{"formula": "IrRb₃O₄", "sg": "I4/mmm", "xc": "r2SCAN", "largest spin moment on one atom [μB]": 0.784}
{"formula": "IrLi₂Na₂O₄ (001) surface", "sg": "C2/m", "case": "6.0 Å film", "xc": "r2SCAN", "largest spin moment on one atom [μB]": 0.539}
{"formula": "scheelite-type VDyO₄", "xc": "r2SCAN+SOC", "largest spin moment on one atom [μB]": 4.801, "largest orbital moment on one atom, in size [μB]": 1.348, "lab value": "VDyO4 (phase not stated): ordered moment = 8.6 μB (for Dy, 1.5 K, neutron diffraction)"}
{"formula": "GaYI₄", "sg": "C2/m", "case": "neutral missing I atom (V_I) (next to 2 Ga and 1 Y), 36-atom cell", "xc": "N12", "largest spin moment on one atom [μB]": 0.113}
{"formula": "Ru₂WV₃", "case": "slab model of the (010) surface, about 13 Å thick ({110} on the underlying cubic axes), with Fe for the outermost Ru", "xc": "r2SCAN", "remark": "doubtful", "largest spin moment on one atom [μB]": 2.750}
{"formula": "TiVO4", "sg": "Pmc21", "xc": "r2SCAN", "largest spin moment on one atom [μB]": 0.800}
{"formula": "MnCsTe₂", "sg": "P1̄", "xc": "r2SCAN", "largest spin moment on one atom [μB]": 4.050}
{"formula": "K2NaFeO3", "sg": "Cmme", "xc": "rMS-RPBEl", "largest spin moment on one atom [μB]": 3.752}
{"formula": "M-type TaGdO₄ (110) surface", "case": "9.6 Å film", "xc": "PBEsol", "largest spin moment on one atom [μB]": 6.871}
{"formula": "NpOSe (100) surface", "sg": "P4/nmm", "case": "5.7 Å film", "xc": "PBEsol", "remark": "doubtful: the result may have an error that comes from the set-up or the analysis", "largest spin moment on one atom [μB]": 2.929}
{"formula": "MgMnF4", "sg": "C2/c", "case": "(010) surface, 10.8 Å film", "xc": "HSE06", "largest spin moment on one atom [μB]": 4.451}
{"formula": "RhCs₂F₄Cl₂ (100) surface", "sg": "I4/mmm", "case": "10.4 Å film", "xc": "r2SCAN", "largest spin moment on one atom [μB]": 0.664}
{"formula": "orthorhombic BeSiN₂", "case": "Nb replacing Si (Nb_Si), 1 in 8", "xc": "r2SCAN", "remark": "doubtful: two programs disagree under PBEsol", "largest spin moment on one atom [μB]": 0.479}
{"formula": "VBaO₃Cl", "sg": "Pnma", "case": "S replacing Cl (S_Cl), 1 in 8", "xc": "r2SCAN", "remark": "doubtful: two programs disagree under PBEsol", "largest spin moment on one atom [μB]": 0.770}
{"formula": "CoCs₂SiO₄", "sg": "Cmc2₁", "xc": "PBEsol+SOC", "largest spin moment on one atom [μB]": 2.455, "largest orbital moment on one atom, in size [μB]": 0.183}
{"formula": "Al₅Cu₄Rh", "case": "slab model of the (110) surface, about 9 Å thick ({310} on the underlying cubic axes), with Co for the outermost Cu", "xc": "MGGAC", "remark": "doubtful", "largest spin moment on one atom [μB]": 1.545}
{"formula": "wolframite-type TaScO₄", "sg": "P2/c", "case": "Se replacing Sc (Se_Sc), 1 in 4", "xc": "PBEsol", "remark": "doubtful: the result may have an error that comes from the set-up or the analysis", "largest spin moment on one atom [μB]": 0.259}
{"formula": "MnSb2O6", "sg": "P-31m", "xc": "PBEsol", "largest spin moment on one atom [μB]": 4.357, "lab value": "MnSb2O6 (trigonal chiral P321): ordered moment = 4.6 μB (for Mn, 2.6 K, neutron powder diffraction)"}
{"formula": "VTa₂O₆ (100) surface", "sg": "P4₂/mnm", "case": "9.5 Å film", "xc": "PBEsol+U", "remark": "not the ground state", "largest spin moment on one atom [μB]": 2.604}
{"formula": "V₂NiO₆", "sg": "C2/c", "xc": "PBEsol", "largest spin moment on one atom [μB]": 1.487}
{"formula": "RbBC4N4", "sg": "I41/a", "case": "Ge substituting for B, 1 in 4", "xc": "r2SCAN", "remark": "doubtful: the cell's symmetry or starting geometry may have kept it from a lower structure", "largest spin moment on one atom [μB]": 0.076}
{"formula": "Al₂Mn₃B₂ (100) surface", "sg": "Cmmm", "case": "5.7 Å film", "xc": "mTASK", "remark": "doubtful: the cells may differ in a second way, such as a distortion that only some of them made, so their differences needn't come from the stated change", "largest spin moment on one atom [μB]": 4.120}
{"formula": "VCsSSe₂ (100) surface", "sg": "P1̄", "case": "10.9 Å film", "xc": "r2SCAN", "largest spin moment on one atom [μB]": 1.375}
{"formula": "Co₂RhRb₂S₄ (110) surface", "sg": "Fmmm", "case": "7.4 Å film", "xc": "HSE06", "largest spin moment on one atom [μB]": 1.889}